Simulation summary

At the vdW-DF-C09 level, BrF3 in Cmc2_1, #36 (+0.5% biaxial strain in the (001) plane) (remark: doubtful: it relaxed to a cell whose proportions differ from the given one's by over 8%) shows a CBM effective mass of 1.46 m₀.
At the DFT-PBEsol level, SnSiC2 in P3m1 shows a hole effective mass (harmonic mean over directions) of 0.469 m₀, a G_VRH of 116.3 GPa, a Hill-averaged Young's modulus of 283.9 GPa, an elastic stiffness constant C11 of 334.2 GPa and an elastic stiffness constant C12 of 95.17 GPa.
Experimentally, La (Fm-3m) has a volume of 37.13 Å³/atom (diffraction). According to DFT-PBE, hexagonal close-packed La has an atomic volume of 37.9 Å^3/atom.
At the DFT-PBEsol level, a freestanding sheet of SnTiZrSe6 shows a unit cell dimension a of 3.691 angstrom, a b-axis length of 19.35 angstrom, a ⟨dNN⟩ of 2.589 angstrom and a vertical distance between the top and bottom atoms of 3.358 angstrom.
According to DFT-PBE, ordered Mg0.5Cd0.5TiO3 in R3, #146 (-1.2% uniaxial strain along [1-100]) (remark: doubtful) has a CBM effective mass of 2.72 m₀.
At the DFT (LDA) level, α-Ga2O3 in R-3c, #167 (+2% uniaxial strain along [0001], other dimensions held) shows a hole effective mass (harmonic mean over directions) of 1.291 m₀.
In experiments on Fe (Im-3m) at ambient pressure, the ordered moment is 2.18 μB (for Fe, spin moment, 3d plus 4s, neutron diffraction) and the plasma energy is 4.1 eV. According to DFT-PBEsol, α-Fe (at 8 GPa) has a density of states within about 0.2 eV of the Fermi energy of 0.943 states/eV per atom, an average vF of 4.108 10⁵ m/s, a spin polarization ratio near the Fermi energy of 46.52 %, a largest on-site spin moment of 2.188 μB, a direction-averaged ωp of 6.877 eV and a bulk resistivity × MFP, directional mean of 5.252 10⁻¹⁶ Ω m².
At the DFT-r2SCAN level, InAg in P3m1, #156 (+0.8% biaxial strain in the (0001) plane) shows a unit cell dimension a of 3.245 angstrom, a c lattice constant of 18.53 angstrom, a crystallographic density Dx of 8.754 g/cc, a ⟨dNN⟩ of 2.930 angstrom, a min. In–1NN distance of 2.949 angstrom and a first-shell In bond distance (max.) of 3.245 angstrom.
At the DFT (LDA) level, 211 MAX phase AlTi2C (remark: doubtful: it includes the strain energy of another functional's geometry) shows a formation energy per atom of -0.76 eV atom⁻¹.
At the MACE-MPA-0 (machine-learned potential) level, AlAgSSe in Cc, #9 (+1.5% biaxial strain in the (010) plane, other dimensions held) shows a strain energy Es of 3.870 meV atom⁻¹ and an average in-plane stress (tensile positive) of 1.700 GPa.
Experimentally, Ti (P63/mmc) at ambient pressure has a volume of 17.64 Å³/atom (diffraction). At the MEAM (force field) level, hcp Ti (at 4 GPa) shows an atomic volume of 17.0 Å^3/atom.
Measurements on NiO (Fm-3m) find a shear modulus of 84 GPa (298 K, fully dense), a Young's modulus of 220 GPa (298 K, fully dense), a C11 of 334 GPa (read from graph), a C12 of 125 GPa (NaCl-type, 296 K), a C44 of 105 GPa and a Poisson's ratio of 0.28 (single crystal, 298 K). According to PET-OMat-S (machine-learned potential), NiO in Fm-3m (remark: not the ground state) has a G_VRH of 91.71 GPa, a Hill-averaged Young's modulus of 234.9 GPa, an elastic stiffness constant C11 of 329.3 GPa, an elastic stiffness constant C12 of 103.1 GPa, an elastic stiffness constant C44 of 79.67 GPa and a Hill-averaged Poisson ratio of 0.281.
According to SevenNet-l3i5+D3(BJ) (machine-learned potential), Sc3InN4 in P21/m (+1.5% uniaxial strain along [100], other dimensions held) has a strain energy Es of 2.777 meV atom⁻¹ and a uniaxial stress (+ tensile, − compressive) of 5.021 GPa.
According to DFT (LDA), ordered Sn0.5Ge0.5Se0.5Te0.5 in R3m, #160 (remark: without LO-TO splitting) has a highest optical phonon frequency at Γ of 170 cm-1.
At the HSE06@PBE level, CaCl2-type CaBr2 shows a calculated band-gap energy of 5.97 eV.
At the DFT-PBEsol level, NbTaCN in Pm, #6 (+1% biaxial strain in the (001) plane) shows a calculated band-gap energy of 0.00 eV.
At the DFT-PBE level, Al4C2Ge in R3m, #160 shows an atomic volume of 14.7 Å^3/atom.
At the GW (G0W0 from PBE) level, ordered Sn0.5Ge0.5Se0.25Te0.75 in Pm, #6 (+1% biaxial strain in the (001) plane, other dimensions held) shows a calculated band-gap energy of 0.71 eV.
At the PBEsol0 level, SnPbS2 in R-3m, #166 (remark: doubtful: the step to a band edge, which was taken from another method's bands, may not hold here) shows a calculated smallest valence-to-conduction band gap at the same k-point of 0.817 eV.
At the DFT-PBEsol level, TaCr in Cmmm, #65 shows a bulk modulus K of 232 GPa.
In experiments on unstrained MgCsCl3 (P63/mmc), the band gap is 8.5 eV. According to DFT-HSE06, hexagonal MgCsCl3 (-4.5% biaxial strain in the (0001) plane) has a calculated band-gap energy of 6.73 eV.
According to DFT-PBEsol, IrPtGa6 in P-6m2 (at 4 GPa) has a density of states within about 0.2 eV of the Fermi energy of 0.345 states/eV per atom.
According to SevenNet-0 (machine-learned potential), Cr2PCl in P-4m2 (remark: doubtful: the cell is unstable against strain in DFT) has an elastic stiffness constant C11 of 59.85 GPa, an elastic stiffness constant C12 of 61.22 GPa, an elastic stiffness constant C13 of 65.59 GPa, an elastic stiffness constant C33 of 191.2 GPa and an elastic stiffness constant C44 of 2.89 GPa.
According to DFT-PBEsol, ordered Mg0.25Hg0.5Zn0.25Te in Pmm2, #25 has a calculated smallest valence-to-conduction band gap at the same k-point of 0.231 eV.
At the r²SCAN+rVV10 level, MnCoLi6N4 in I222, #23 (+1.5% biaxial strain in the (001) plane, other dimensions held) (remark: doubtful) shows a calculated band-gap energy of 0.00 eV.
At the DFT-r2SCAN level, RbTiSSe in Pmm2 shows a magnetic moment of 0.25 μ_B/atom.
At the DFT-HSE06 level, HfZrTi2O8 in I-4 shows a calculated band-gap energy of 4.79 eV.
According to DFT-PBEsol, NbSiC2 in P6_3mc, #186 (remark: without LO-TO splitting) has a highest optical phonon frequency at Γ of 706 cm-1.
At the AM05 level, FeMnCaP2 in I-4m2, #119 (remark: doubtful: it includes the strain energy of another functional's geometry) shows a formation energy per atom of -0.89 eV atom⁻¹.
According to PET-MAD-S 1.6 (machine-learned potential), ordered Hf0.5Zr0.5O2 in P-4m2, #115 (+3.6% uniaxial strain along [001]) has an atomic volume of 11.5 Å^3/atom.
Measurements on BaSi2O5 (Pnma) find a volume of 15.05 Å³/atom (diffraction). At the SevenNet-0+D3(BJ) (machine-learned potential) level, BaSi2O5 in C2/m, #12 shows an atomic volume of 11.3 Å^3/atom.
According to DFT (LDA), GaBP2 in P-6m2, #187 has a formation energy per atom of 0.50 eV atom⁻¹.